CoCu [Pmm2] was studied in PET-OMat-S (machine-learned potential), where its bulk modulus B_0 equals 170 GPa.
Within r2SCAN meta-GGA, body-centered tetragonal carbon is found to have a cell volume per atom of 6 Å³ per atom. When C (Fd-3m) is measured, the volume is 5.67 Å³/atom (303 K, diffraction).
Within DFT (PBE), AlSb [F-43m] (-3% biaxial strain in the (001) plane) is found to have a cell volume per atom of 30 Å³ per atom. Measurements on unstrained AlSb (F-43m) find a volume of 28.86 Å³/atom (diffraction).
cubic Co (cobalt) [Im-3m] was studied in DFT-LDA, where its cell volume per atom equals 10 Å³ per atom. Measurements on Co (Fm-3m) find a volume of 11.13 Å³/atom (291 K, diffraction).